First-principles data

Within PBEsol, ordered Mg₀.₂Hg₀.₈Se₀.₄Te₀.₆ (I-4m2) is found to have a volume of 32 Å³/atom.
Within HSE06, wurtzite GaP (P63mc) is found to have a theoretical minimum direct band gap of 2.217 eV. When GaP (P63mc) is measured, the band gap is 2.19 eV (nanostructure, film, 10 K, photoluminescence excitation).
InAs (Pa-3) was studied in PBE, where its G_VRH equals 25.52 GPa, its Young's modulus E in the Hill approximation equals 65.07 GPa, its elastic modulus C11 equals 81.47 GPa, its elastic modulus C12 equals 31.52 GPa, its elastic modulus C44 equals 25.89 GPa and its ν (Hill average) equals 0.275. In the lab, InAs (F-43m) shows a shear modulus of 28 GPa, a Young's modulus of 74 GPa and a Poisson's ratio of 0.282 (isotropic average of measured elastic constants).
NiSi (Pmmn) (+1.2% biaxial strain in the (010) plane) was studied in PBEsol, where its min. optical phonon freq. at Γ (imag. as negative) equals 179.5 cm^-1.
AlGaInN₃ (Cm) (+3% biaxial strain in the (001) plane) was studied in HSE06@PBE, where its theoretical energy gap equals 2.2 eV.
Within PBEsol, TiWMoRuO₈ (Pm) (remark: doubtful) is found to have a largest single-site spin moment (m_max) of 0.251 μB.
ordered Sn₀.₅Ge₁.₅SiN₄ (Pm) was studied in PET-MAD-S 1.6 (machine-learned potential), where its Debye temperature from elastic constants equals 578.6 K.
In₂GaAs₂Sb (P3m1) was studied in LDA, where its min. optical phonon freq. at Γ (imag. as negative) equals 31.91 cm^-1.